Simulation summary

Compound, Symmetry, Case, Method, Remark, Average volume per atom [A^3/atom], experimental value
BaSrZr2O6, Amm2, +1% biaxial strain in the (001) plane, rigid-ion Morse (force field), doubtful, 15, -
In2LiRu, No. 225, biaxially strained by +3% in the (110) plane, PBEsol, -, 17, unstrained In2LiRu (Fm-3m): volume = 16.69 Å³/atom (diffraction)
rhombohedral potassium niobium oxide, No. 160, input structure in space group R3c, r2SCAN+D3(BJ)-ATM, -, 13, KNbO3 (P4mm): volume = 12.98 Å³/atom (diffraction)
ordered W0.5Mo0.5Te2, No. 164, biaxially strained by +0.75% in the (0001) plane, rev-vdW-DF2, -, 26, -
GaNi6Sn, No. 187, biaxially strained by +3.6% in the (0001) plane, SevenNet-l3i5 (machine-learned potential), -, 13, -
CoCu2Al3, Fmm2, -, PBE, -, 14, -
α-sodium disulfide, No. 189, -, WC, -, 22, NaS (R-3m): volume = 26.23 Å³/atom (diffraction)
RuCuAl2, Cmme, -1.2% uniaxial strain along [100], PBEsol, -, 13, -
4H-ZnS, P63mc, started as P63mc, MACE-MPA-0 (machine-learned potential), -, 20, "volume = 19.81 Å³/atom (4-layer polytype, diffraction)"
Ge4SSe2Te, Pm, -0.5% uniaxial strain along [010], rev-vdW-DF2, -, 24, -
ordered Al0.5Ga1.5NP, No. 156, biaxially strained by +1.6% in the (0001) plane, PBEsol, -, 16, -
BiSeBr, Pnma, -1.6% uniaxial strain along [100], LDA, -, 28, -
carbon, No. 166, biaxially strained by +2% in the (0001) plane, rev-vdW-DF2, -, 9, "unstrained C (Fd-3m): volume = 5.67 Å³/atom (293 K, diffraction)"
Sc2YN3, I4/mmm, +0.8% biaxial strain in the (001) plane, PET-OMat-S (machine-learned potential), -, 13, -
LiLa2ZnIn2, P-6m2, -, PBE, -, 26, -
HfSnS4, P-3m1, at 1 GPa, PBE+D3(BJ), -, 21, -